Computed values

According to PBEsol, Hf2LaO6Rb (P4/mmm, tetragonal) has a ΔH_f of -3.34 eV per atom.
According to PBE0@PBE, HfZrS4 (Pmmn) has a computed direct band gap of 2.524 eV.
At the r2SCAN+D3(BJ) level, WAs2 (I4/mmm) shows a mean atomic volume of 18.1 A^3/atom.
According to PBE, Al5Zn2 (C2/m, monoclinic) (ε_biax = -3% in the (001) plane) has an electronic DOS in a window of about ±0.2 eV centered on the Fermi energy of 0.379 states/eV per atom and a mean in-plane stress σ_∥ (positive = tensile) of -1.475 GPa.
According to LDA, GeHfO4 (I-4m2, tetragonal) has a conduction-band effective mass of 0.52 m_0.
At the LDA level, Ge2SiSn (P3m1, trigonal) (ε_biax = +1% in the (0001) plane) shows a unit cell dimension a of 4.105 Å, a c-axis lattice parameter of 6.725 Å, a mass density of 4.942 g cm⁻³, an average nearest-neighbor distance ⟨d_NN⟩ of 2.483 Å, a minimum first-shell coordination distance d_min of Si of 2.475 Å and a longest center-to-vertex distance in the Si coordination polyhedron of 2.584 Å.
At the PET-OMAD-S (machine-learned potential) level, GeSi3O8 (P-4) shows a mean atomic volume of 15.3 A^3/atom.
According to PBEsol, O4TaTi (I4_1md, tetragonal) has an electronic DOS in a window of about ±0.4 eV centered on the Fermi energy of 0.519 states/eV per atom, a spin polarization P close to the Fermi level of 35.71 % and a maximum local spin moment of 0.508 μB.
According to GFN1-xTB (tight binding), CGe3 (P6_3mc, hexagonal) (ε_biax = +1.5% in the (0001) plane) has an electronic DOS in a window of about ±0.2 eV centered on the Fermi energy of 0.125 states/eV per atom, a strain energy per atom of 4.387 meV atom⁻¹ and a mean in-plane stress σ_∥ (positive = tensile) of 2.435 GPa.
At the HSE06@PBE level, Ba2O6SnZr (P4/mmm, tetragonal) (ε_biax = +0.5% in the (001) plane) shows a computed energy gap of 3.91 eV. Measurements on unstrained BaZr0.5Sn0.5O3 (alloy, Pm-3m) find a band gap of 4.2 eV (UV-vis diffuse reflectance at room temperature).
At the rev-vdW-DF2 level, BInN2 (R32, rhombohedral) (at 4 GPa) shows a mean atomic volume of 12.0 A^3/atom.
According to PW91, GeSiO4 (P21/c) (+1% uniaxial strain along [010]) (remark: doubtful: the differences between the cells may be largely numerical noise or rounding) has a conduction-band effective mass of 0.36 m_0.